Simulation summary

compound  symmetry  system  method  remark  result  lab value
Ag₄PbS₆Si  Cm  -  MS1  -  cell volume per atom 23.7 Å3/atom  -
AlCdInTe₄  I4̄  -  PET-MAD-S 1.6 (machine-learned potential)  -  frequency of the lowest Γ-point optical mode (negative values denote imaginary frequencies) 51.85 cm^-1; Tr(κL)/3 at 300 K 3.528 W m-1 K-1; κL perpendicular to c at 300 K 3.223 W m-1 K-1; κph ∥ c at 300 K 4.138 W m-1 K-1; isotopically pure lattice thermal conductivity κ_pure at 300 K, averaged over x, y and z 3.577 W m-1 K-1  -
HgS₃Zn₂  R3m  -  PBEsol  -  heat of formation -0.58 eV atom⁻¹  -
LiS₂Y  P4/mmm  -  LDA+SOC  -  calculated band gap 0.22 eV  -
Bi₂S₆Sr  P3̄1m  +1% axial strain in the [11̄00] direction  mBEEF  -  cell volume per atom 28.7 Å3/atom  -
F₆GeLiTl  P312  -  r2SCAN  -  calculated smallest direct gap 5.687 eV  -
AuInNi  Imma  -  r²SCAN+rVV10  -  cell volume per atom 18.0 Å3/atom  -
CaCu₂Pt  R3m  constrained to the CaNiCu₂ lattice  PBEsol+SOC  -  calculated band gap 0.00 eV  -
Ba2VO4  I4/mmm  -  HSE03  -  frequency of the lowest Γ-point optical mode (negative values denote imaginary frequencies) -102.8 cm^-1  -
Br₅CsRb₃Tl  P1  -  PBEsol  doubtful  harmonic mean of the directional hole effective masses 1.287 m₀  -
CoIr₃Sb₄Te₄  R3  -  HSE06  -  calculated band gap 1.16 eV  -
Cu₄YZn₂  I4/mmm  ε_biax = +2.25% in the (001) plane  r2SCAN  -  cell volume per atom 14.9 Å3/atom  -
CdO₄Zn₃  P4̄m2  +1% axial strain in the [001] direction  WC  -  calculated band gap 0.18 eV  CdO4Zn3 (alloy, P63mc): band gap = 2.46 eV (film, near-band-edge luminescence)
Ca2ZnO3  Immm  -  SevenNet-l3i5 (machine-learned potential)  -  frequency of the lowest Γ-point optical mode (negative values denote imaginary frequencies) -113.0 cm^-1  -
FeNi₃  I4/mmm  -  LDA  -  net magnetic moment μ 1.09 Bohr magnetons per atom  FeNi3 (Pm-3m): saturation moment per atom = 1.183 μB (magnetic induction)
BaTiO3  R-3  -  rigid-ion Morse (force field)  -  cell volume per atom 14.9 Å3/atom  BaTiO3 (R3m): volume = 12.85 Å³/atom (diffraction)